First-principles data

| Compound | Space group | Case | Functional | Remark | Result | measured |
|---|---|---|---|---|---|---|
| NbSnS4 | P3m1 | neutral S interstitial, 24-atom cell | PBE+D3(BJ) | - | density of states within about 0.4 eV of the Fermi energy 0.269 states/eV per atom | - |
| WTeS | C2/m, No. 12 | two-dimensional (2D) nanosheet, layer number N = 1 | vdW-DF2 | - | electron band mass 0.36 m₀ | - |
| (110)-oriented TaNbC2 surface | P4/mmm, No. 123 | t_film = 8.9 Å | PBE | doubtful: it includes the strain energy of another functional's geometry | surface energy 1.4 J/m² | - |
| YSc4Al2N7 | Cm, No. 8 | neutral scandium vacancy defect (Vac_Sc) (site 4 of 4), 42-atom host supercell | PBEsol | - | highest spin moment of any atom 0.099 μB | - |
| Co3NiSi8 | I4/mmm, No. 139 | - | AM05 | - | density of states within about 0.4 eV of the Fermi energy 0.269 states/eV per atom | - |
| HfTa3Se7O | Pmm2, No. 25 | - | PBEsol | - | density of states within about 0.4 eV of the Fermi energy 0.430 states/eV per atom | - |
| In5BN6 | Cm | - | r2SCAN0+D4 | - | computed largest gap near EF 1.530 eV; computed HOMO-LUMO gap 1.530 eV | - |
| (11-20)-oriented RhCu surface | P-6m2, No. 187 | t_film = 6.7 Å | PBE | - | surface energy 1.9 J/m² | - |
| YScNb2O8 | P2, No. 3 | - | r2SCAN | - | hole conductivity effective mass (directional harmonic mean) 2.401 m₀ | - |
| TaZrS4 | P2/m | - | PET-MAD-S 1.6 (machine-learned potential) | doubtful: it includes the strain energy of another functional's geometry | formation enthalpy -1.5 eV/atom | - |
| GaVC2 | P63mc | - | WC | - | computed E_gap 0.4 eV | - |
| Ti2WMoAl12 | I4/mmm | neutral Al vacancy (next to 8 Al and 4 Ti), 32-atom cell, from the pure elements | revTPSS | doubtful: it includes the strain energy of another functional's geometry | energy of formation 2.1 eV | - |
| Bi2InSbTe3Se3 | - | neutral indium-on-tellurium antisite defect (In_Te) (next to 2 Bi, 2 In and 2 Sb) in a sheet, 20-atom host supercell | PBE | - | vertical height h between the lowest and highest atoms 7.766 Å; mean outward displacement of first-shell atoms from the defect site 0.045 Å; maximum atomic displacement in the host lattice 0.459 Å | - |
| Ge3Sn3N8 | Pm | - | PBE | - | volume per atom 15 Å³ per atom | - |
| GaSe | - | sheet | PBE | - | conduction band minimum below the vacuum level 4.0 eV | - |
| MoCo2B4 | Immm | (001) surface, 6.2 Å film | PBE | - | density of states within about 0.2 eV of the Fermi energy 0.648 states/eV per atom | - |
| (110)-oriented LaB5C surface | P4mm, No. 99 | t_film = 5.9 Å | PET-MAD-S 1.6 (machine-learned potential) | - | surface energy 2.3 J/m² | - |
| Pt3PdSi4 | Pm, No. 6 | neutral palladium-on-silicon antisite defect (Pd_Si) (site 3 of 4), 32-atom host supercell | r2SCAN | - | density of states within about 0.4 eV of the Fermi energy 0.200 states/eV per atom | - |
| Ga6PN5 | P31m, No. 157 | - | WC | - | hole conductivity effective mass (directional harmonic mean) 0.355 m₀ | - |
| Hg2SSe | Cm | - | Stillinger-Weber (force field) | - | volume per atom 27 Å³ per atom | - |
| MoSi2C3 | Imm2 | (010) surface, 9.6 Å film | PBE | doubtful: it includes the strain energy of another functional's geometry | surface energy 1.6 J/m² | - |
| WTiV2O8 | Pm, No. 6 | - | PBEsol | - | volume per atom 10 Å³ per atom | - |
| (100)-oriented BiSbSe3 surface | Pnma, No. 62 | t_film = 5.8 Å | PBE | - | surface energy 0.0 J/m² | - |
| YMn6Ge6 | P6/mmm | - | PBE | - | ρ_calc 7.505 g cm⁻³; average nearest-neighbor distance ⟨dNN⟩ 2.548 Å; a 5.173 Å; cell parameter along the c axis 8.155 Å; mean separation ⟨d⟩ between germanium and its 6 closest neighbors 2.575 Å | a = 5.233, c = 8.153 Å |